Computed values

[DFT (PBE)] CuAu-ordered CuInTe2: density = 5.746 g/cm³, average nearest-neighbor distance ⟨d_NN⟩ = 2.674 Å, lattice parameter along the a axis = 4.467 Å, c = 6.280 Å, minimum pair distance r_min around Cu sites = 2.613 Å [expt.: CuInTe2 (chalcopyrite, I-42d): density 6.1 g/cm³]
[PET-OMAD-S+D3(BJ) (machine-learned potential)] Li6SbBi in R-3m, rhombohedral (remark: without LO-TO splitting): top zone-centre optical mode = 431 1/cm
[RPBE] WSeTe, sheet (remark: doubtful): CBM depth below vacuum = 3.21 eV
[DFT (PBE)] ordered Ba0.5Sr0.5Sn0.75Si1.25 in Cm, monoclinic: mean atomic volume = 28.9 Å3/atom
[DFT (PBEsol)] La2NP in R-3m, rhombohedral, -4.5% biaxial strain in the (0001) plane: electronic DOS in a window of about ±0.2 eV centered on the Fermi energy = 0.250 states/eV per atom, mean carrier speed at the Fermi energy = 3.485 10⁵ m/s
[vdW-DF-C09] MgSc2SiO6 in P-6m2, hexagonal, on the lattice of MgIn2SiO6: calculated VBM–CBM gap = 1.68 eV
[DFT (PBEsol)] Mg3Ag2S4 in P-43m, cubic: harmonic average of the effective mass of holes over crystal directions = 0.311 m_e, shear modulus (VRH average) = 16.99 GPa, Hill-averaged Young's modulus = 46.47 GPa, C11 = 78.02 GPa, C12 = 48.51 GPa
[DFT-LDA] NbP in I41md, tetragonal: shear modulus (VRH average) = 117.0 GPa, Hill-averaged Young's modulus = 296.3 GPa, C11 = 359.3 GPa, C12 = 175.1 GPa, C13 = 142.5 GPa, C33 = 283.8 GPa [expt.: C11 350 GPa (tetragonal non-centrosymmetric, single crystal, 77 K, ultrasound pulse-echo), C33 270 GPa (tetragonal non-centrosymmetric, single crystal, 77 K, ultrasound pulse-echo)]